compound & space group & case & method & remark & result & observed \\
\hline
tetragonal Pb2AlTaO6 & P4/mmm & - & DFT-PBEsol & - & K0 191 GPa & - \\
trigonal Cd5HgTe6 & P3m1 & - & TASK & - & CBM effective mass 0.11 m0 & - \\
tetragonal K4InIBr4 & I4/m & - & DFT-PBEsol & - & VRH shear modulus G 7.32 GPa; E_Hill 19.00 GPa; single-crystal elastic constant C11 32.40 GPa; single-crystal elastic constant C12 9.35 GPa; single-crystal elastic constant C13 4.93 GPa; single-crystal elastic constant C33 38.01 GPa & - \\
hexagonal YAuSi & P63mc & - & BEEF-vdW & - & frequency of the lowest Γ-point optical mode (negative values denote imaginary frequencies) 62.81 cm-1 & - \\
tetragonal Mg3RhCu2 & P4/mmm & - & DFT-r2SCAN & - & electrical resistivity at 300 K 7 uOhm cm & - \\
orthorhombic MoCu3 & Pmmn & - & HISS & - & calculated band gap Eg 0.0 eV & - \\
monoclinic CsK2Rb2F5 & C2/m & - & PET-MAD-S 1.6+D3(BJ) (machine-learned potential) & - & volume per atom 21 Å^3/atom & - \\
monoclinic ordered Ge0.25Si0.75 & Cc & uniaxial strain ∥ [100]: -3% & DFT-r2SCAN & - & lattice parameter a 9.208 Å; unit cell dimension b 6.752 Å; unit-cell parameter c 6.640 Å; crystal density 3.504 g/cc; average nearest-neighbor distance ⟨dNN⟩ 2.342 Å; minimum distance from Si to its nearest neighbors 2.316 Å & - \\
trigonal HgMg2SSe2 & P3m1 & - & PET-MAD-S 1.6 (machine-learned potential) & - & VRH shear modulus G 17.06 GPa; E_Hill 45.95 GPa; single-crystal elastic constant C11 76.76 GPa; single-crystal elastic constant C12 38.91 GPa; single-crystal elastic constant C13 33.57 GPa; single-crystal elastic constant C33 84.75 GPa & - \\
hexagonal GeHgSeTe & P-6m2 & - & r2SCAN+rVV10 & - & formation energy 0.1 eV per atom & - \\
trigonal Ba3STe2 & P-3m1 & - & GLLB-SC & - & mh* (harmonic average over directions) 0.553 m0 & - \\
rhombohedral Sc4Ir2Cu & R-3m & - & DFT-PBEsol & - & formation energy -0.7 eV per atom & - \\
triclinic Ga2AlIn5N8 & P1 & - & DFT-r2SCAN & - & crystal density 6.457 g/cc; average nearest-neighbor distance ⟨dNN⟩ 1.993 Å; lattice parameter a 5.486 Å; unit cell dimension b 5.869 Å; unit-cell parameter c 6.809 Å; average nearest-neighbor distance around Al (CN = 4) 1.915 Å & - \\
antiperovskite Lu3AlC & Pm-3m & - & MS2 & - & volume per atom 20 Å^3/atom & - \\
Nb2AsP & Pmc21 & - & DFT-r2SCAN & - & volume per atom 17 Å^3/atom & - \\
hexagonal Mo4AlSiN2 & P-6m2 & - & DFT-PBEsol & - & volume per atom 12 Å^3/atom & - \\
tetragonal Mo2PtRh & I4/mmm & - & DFT-PBEsol & - & single-crystal elastic constant C13 200.3 GPa; single-crystal elastic constant C33 507.4 GPa; single-crystal elastic constant C44 206.1 GPa; intraband plasma frequency ωp (isotropic average) 6.831 eV; ħω_p,ab 7.151 eV; c-axis Drude plasma frequency 6.141 eV & - \\
Rb3InI4 & Cmmm & - & DFT-PBEsol & doubtful & mh* (harmonic average over directions) 3.818 m0 & - \\
cubic NbRu2Mn & Fm-3m & - & DFT-PBEsol & - & volume per atom 14 Å^3/atom & - \\
trigonal Nb6CN2 & P-31m & - & r2SCAN+SOC & - & D(E) averaged from about 0.2 eV below to about 0.2 eV above EF 0.337 states/eV per atom & - \\
R-Nb2O5 & - & uniaxial strain ∥ [001]: -2% & PET-OMat-S (machine-learned potential) & - & E(ε) − E(0) 3.704 meV/atom; axial stress under uniaxial loading (tensile positive) -4.214 GPa & - \\
tetragonal In2Ga2AlAs5 & I-4m2 & - & DFT-PBEsol & - & VRH shear modulus G 34.32 GPa; E_Hill 87.27 GPa; single-crystal elastic constant C11 116.3 GPa; single-crystal elastic constant C12 26.20 GPa; single-crystal elastic constant C13 48.20 GPa & - \\
tetragonal MgGa2SnAs4 & I-42m & - & optB86b-vdW & - & volume per atom 26 Å^3/atom & - \\
tetragonal ordered Mg0.5Zn0.5O & P-4m2 & - & DFT-HSE06 & - & calculated minimum direct energy gap 3.696 eV & Mg0.5Zn0.5O (alloy, P63mc): band gap = 4.5 eV (film) \\
In2Al2P3Sb & R3m & - & DFT-r2SCAN & - & calculated minimum direct energy gap 0.859 eV & - \\
TiRhAg2 & I4/mmm & at 4.5 GPa & DFT-PBEsol & - & volume per atom 15 Å^3/atom & - \\
rhombohedral RbKNb2O6 & R3m & - & DFT-PBEsol & - & CBM effective mass 0.77 m0 & - \\
NaCl-type GaN & - & - & GFN1-xTB (tight binding) & - & volume per atom 11 Å^3/atom & GaN (P63mc): volume = 11.52 Å³/atom (diffraction) \\
tetragonal LaCoAl5 & P4/mmm & pressure: 3 GPa & AM05 & - & volume per atom 18 Å^3/atom & - \\
tetragonal MoPt4 & I4/m & (001) biaxial strain, ε = +1% & MEAM (force field) & - & volume per atom 15 Å^3/atom & - \\
trigonal TiP2O6F2 & P-3m1 & (0001) biaxial strain, ε = +1.5% & rVV10 & - & volume per atom 13 Å^3/atom & - \\
CrSi2 & Fddd & - & r2SCAN+rVV10 & - & formation energy -0.2 eV per atom & CrSi2 (P6222): formation enthalpy = -23.1 kcal/mol (298 K) \\